Calculated properties

At the PET-OMat-S (machine-learned potential) level, a neutral S vacancy (site 10 of 10) in HfSn2Pt2S10 (P3m1) (45-atom cell, from the pure elements) (remark: doubtful: it includes the strain energy of another functional's geometry) shows a formation energy E_f of 3.35 eV.
According to r²SCAN, the (110) surface of Ta2Se3 (P21/m) (8.9 Å film) has an average nearest-neighbour interatomic distance of 2.482 Å, a film thickness t from the outermost nuclear positions of 7.989 Å and a shortest interatomic distance d_min of 2.365 Å.
According to HSE06+D3(BJ), a neutral Te interstitial in Ga8TeSe5S2 (Pm) (periodic cell with 32 atoms) has a theoretical largest eigenvalue gap in the neighborhood of the Fermi level of 1.288 eV and a theoretical energy gap between occupied and unoccupied states of 1.288 eV.
According to r²SCAN, a neutral H interstitial in VCoSi (R-3m) (24-atom cell) has a theoretical energy gap between occupied and unoccupied states of 0.070 eV.
According to rMS-RPBEl, Ga4Y (Imma) (remark: doubtful) has a density of states N(E) averaged over approximately EF ± 0.2 eV of 0.309 states/eV per atom.
According to r2SCAN+D3(BJ), Cu substituting for Ga in GaS (R-3m) (1 in 14) has a theoretical largest eigenvalue gap in the neighborhood of the Fermi level of 1.394 eV and a theoretical energy gap between occupied and unoccupied states of 0.507 eV. In the lab, GaS (3-layer polytype, R-3m) shows a band gap of 2.55 eV (film, room-temperature photoluminescence).
At the r²SCAN level, Sc substituting for Ni (14-fold site) in Ti3Ni4 (R-3) (1 in 16) shows a density of states N(E) averaged over approximately EF ± 0.4 eV of 0.935 states/eV per atom.
At the MACE-MPA-0 (machine-learned potential) level, ordered Cd0.4Hg0.6Te (Imm2) shows a cell volume per atom of 36.9 Å^3/atom.
At the OFR2 level, neutral N at an interstitial site in AuPt8 (I4/mmm) (27-site supercell, μ_Pt at the Pt-rich limit) (remark: doubtful: it includes the strain energy of another functional's geometry) shows a formation energy E_f of 2.32 eV.
At the r²SCAN level, In substituting for Ge (site 3 of 3) in Y2Pt3AlGe4 (P-4m2) (1 in 16) shows a unit-cell parameter a of 4.096 Å, a unit-cell parameter c of 11.07 Å, a ⟨d⟩ from the doped site to its 5 NNs of 2.709 Å and a change in average atomic volume of 1.554 %.
According to r2SCAN+rVV10, the (0 0 1) surface of Zn2Fe (Cmcm) (6.3-Å-thick slab) has a work function φ of 4.68 eV.
According to HSE, Sn2CoRhBa (P4/nmm) has a cell volume per atom of 22.0 Å^3/atom.
At the HSE level, the (1 0 0) surface of NiTiSrAs2 (I-4m2) (3.9-Å-thick slab) shows a theoretical bandgap energy of 1.33 eV.
At the PBEsol+DMFT level, Fe5MnNi6 (Cm) shows a highest long-lived on-site d-electron moment in the paramagnetic (PM) phase of 2.969 μ_B and a max. instantaneous d moment of 3.288 μ_B.
At the rev-vdW-DF2 level, a neutral Ba vacancy defect (12-fold site) in RhBa6Sb2 (P31m) (27-atom cell, μi = μi(pure element)) (remark: doubtful: it includes the strain energy of another functional's geometry) shows a formation energy E_f of 0.53 eV.
According to r²SCAN, GaCuPdCa (R3m) has a density of states N(E) averaged over approximately EF ± 0.4 eV of 0.422 states/eV per atom.
According to HSE, Nb5TaAs2P4 (Cm) has a density of states N(E) averaged over approximately EF ± 0.4 eV of 0.150 states/eV per atom.
At the GGA-PBEsol level, a Re atom occupying a Mn lattice site in Pd9MnTi2 (P4/mmm) (1/4 substitution) shows a density of states N(E) averaged over approximately EF ± 0.4 eV of 0.448 states/eV per atom, a spin polarization near EF of 11.92 %, a total magnetization of the cell of 13.98 μ_B and a largest atomic spin magnetic moment of 4.118 μ_B.
According to EV93, the (1 0 0) surface of PtCoW2 (I4/mmm) (9.4-Å-thick slab) has a work function φ of 3.96 eV.
At the GGA-PBEsol level, the (0 1 0) surface of IrB (Pnma) (7.7-Å-thick slab) shows a density of states N(E) averaged over approximately EF ± 0.4 eV of 0.300 states/eV per atom.
According to HSE, a neutral Sr-on-Gd antisite in Sr2GdRuO6 (P21/c) (40-atom cell, from the pure elements) (remark: not the ground state; doubtful: it includes the strain energy of another functional's geometry) has a formation energy E_f of 4.38 eV.
According to rVV10, a neutral Se vacancy defect (site 1 of 6) in Sn3TaS2Se6 (P3m1) (periodic cell with 48 atoms) (remark: doubtful: the average over energy may be far from the value at the Fermi level itself, and can even change the other way) has a density of states N(E) averaged over approximately EF ± 0.4 eV of 0.226 states/eV per atom.
According to SevenNet-l3i5 (machine-learned potential), CoRhP (P4/nmm) has a cell volume per atom of 12.1 Å^3/atom.
At the vdW-DF-cx level, W2NbZrN4 (P-6m2) shows a density of states N(E) averaged over approximately EF ± 0.2 eV of 0.207 states/eV per atom.